formula  space group  case  functional  result  measured
Ga2B3N5  Cm  +0.75% biaxial strain in the (010) plane  DFT-HSE06  calculated VBM–CBM gap 4.15 eV  -
C6H2F4  P21/c  at 2 GPa  HSE06+D3(BJ)  V/N 10.1 Å³/atom  C6H2F4 (P21/c) at ambient pressure: volume = 11.81 Å³/atom (173 K, diffraction)